Simulation summary

## Cr3NF5 (P1)
r²SCAN+U results
mean atomic volume: 12.1 Å³/atom

## YHfF7 (P21/m, No. 11)
r²SCAN results
mean atomic volume: 11.9 Å³/atom

## double perovskite Sr2MnUO6
r²SCAN results
mean atomic volume: 14.1 Å³/atom

## BaFeF4 (Cmc21, No. 36)
GGA-PBE results
mean atomic volume: 15.8 Å³/atom
experiment: volume 15.33 Å³/atom (diffraction)

## TiBeSi2 (I4/mmm, No. 139)
r²SCAN results
mean atomic volume: 13.0 Å³/atom

## V2P (Pnma)
r²SCAN results
mean atomic volume: 12.5 Å³/atom

## sodium peroxide (Na2O2) (Fddd, No. 70)
r²SCAN results
mean atomic volume: 11.4 Å³/atom
experiment: Na2O2 (P-62m): volume 12.40 Å³/atom (diffraction)

## BaMgSi (P-62m, No. 189)
r²SCAN results
mean atomic volume: 28.7 Å³/atom
experiment: BaMgSi (P4/nmm): volume 27.88 Å³/atom (diffraction)